Within r²SCAN+D4, Al4GaN5 in Immm (-3.6% biaxial strain in the (001) plane, other dimensions held) (remark: without LO-TO splitting) is found to have a highest Γ-point phonon frequency of 858 cm⁻¹.
Within TM, Hf3 Pd2 Ti1 in P4mm is found to have a volume per atom of 18.2 A^3/atom.
Ge3SeTe2 in Immm was studied in DFT (PBEsol), where its isotropic shear modulus μ (Hill approximation) equals 44.92 GPa, its Young's modulus (Voigt–Reuss–Hill average) equals 107.4 GPa, its ν (Hill average) equals 0.195, its aggregate compressional wave velocity V$_P$ equals 4.343 km/s, its polycrystalline transverse sound velocity equals 2.673 km/s and its Debye temperature Θ$_D$ from the average sound velocity equals 303.1 K.
Within PET-OMAD-S+D3(BJ) (machine-learned potential), chalcopyrite ZnGeSb$_2$ in I-42d is found to have a lowest optical phonon frequency at Γ (imaginary shown as negative) of 46.12 cm⁻¹.
Within SevenNet-l3i5 (machine-learned potential), As3 Ga3 In1 Sb1 in Amm2 is found to have a volume per atom of 26.6 A^3/atom.
half-Heusler NbIrGe was studied in HSE12s, where its computed minimum direct band gap equals 2.035 eV.
Within r2SCAN meta-GGA, Ba1 I1 N1 Sr1 in P-3m1 is found to have a CBM effective mass of 0.87 mₑ.
Sn1 V1 Zr1 in I4/mmm was studied in DFT (PBEsol), where its computed VBM–CBM gap equals 0.00 eV.
Al1 As3 Ga2 in I-4m2 was studied in DFT (PBEsol), where its volume per atom equals 22.8 A^3/atom.
Within DFT-LDA, Hg2 Se1 Te3 Zn2 in P-4m2 is found to have a lowest optical phonon frequency at Γ (imaginary shown as negative) of 19.18 cm⁻¹.
Within r2SCAN meta-GGA, Cu4 S6 Si1 Sn1 in Cm (ε$_{biax}$ = -1.2% in the (001) plane) is found to have a volume per atom of 18.4 A^3/atom.
Within DFT-LDA, Ga1 V1 in Cmcm (ε$_{biax}$ = -0.75% in the (001) plane) is found to have a computed VBM–CBM gap of 0.00 eV. Experimentally, unstrained Ga1 V1 (phase not stated) has a band gap of 0 eV (a metal, no gap).
Cd3 Pb1 Se2 Te2 in Cm was studied in HSE06 hybrid DFT, where its formation energy equals -0.49 eV per atom.
PbSc2GeO6 in R3 was studied in r2SCAN meta-GGA, where its hole conductivity effective mass (directional harmonic mean) equals 2.590 mₑ.
CaPtBN in P4/nmm was studied in HSE06 hybrid DFT, where its computed VBM–CBM gap equals 0.00 eV.
Within DFT-LDA, Y2Cu2GeSn in P-6m2 is found to have a lowest optical phonon frequency at Γ (imaginary shown as negative) of -89.66 cm⁻¹.
Within r2SCAN meta-GGA, Ba4 S3 Se1 in Pm-3m is found to have a volume per atom of 34.1 A^3/atom.
Ba2 Bi3 in Immm (ε$_{biax}$ = -2% in the (001) plane) was studied in MACE-MPA-0 (machine-learned potential), where its volume per atom equals 38.6 A^3/atom. Experimentally, unstrained Ba2 Bi3 (Immm) has a volume of 38.43 Å³/atom (293 K, diffraction).
Within r²SCAN+SOC, N2 Sn1 Ti3 in P6$_3$/mmc is found to have an average DOS within approximately ±0.4 eV of the Fermi level of 0.534 states/eV per atom.
In1 Rb1 S4 Y2 in P-6m2 was studied in HSE06 hybrid DFT, where its crystallographic density D$_x$ equals 3.959 g/cc, its mean nearest-neighbour (NN) spacing equals 2.885 angstrom, its a-axis length equals 4.020 angstrom, its lattice parameter c equals 15.18 angstrom and its average distance from the In site to its 6 nearest neighbors equals 3.235 angstrom.
Within DFT (PBEsol), Au1 Cu1 In4 in I422 is found to have a bulk elastic modulus of 78 GPa.
P4 Sn3 in P-43m was studied in PET-OMat-S (machine-learned potential), where its isotropic shear modulus μ (Hill approximation) equals 27.21 GPa, its Young's modulus (Voigt–Reuss–Hill average) equals 66.33 GPa, its elastic tensor component C$_{11}$ equals 64.41 GPa, its elastic tensor component C$_{12}$ equals 26.81 GPa, its elastic tensor component C$_{44}$ equals 34.86 GPa and its ν (Hill average) equals 0.219.
C1 N3 Nb2 Ti2 in Imm2 was studied in DFT (PBEsol), where its formation energy equals -1.39 eV per atom.
Within r²SCAN+D3(BJ), ε-InSe in P-6m2 (remark: without LO-TO splitting) is found to have a highest Γ-point phonon frequency of 229 cm⁻¹. When it is measured, the highest zone-centre phonon is 226 cm⁻¹ (Raman scattering).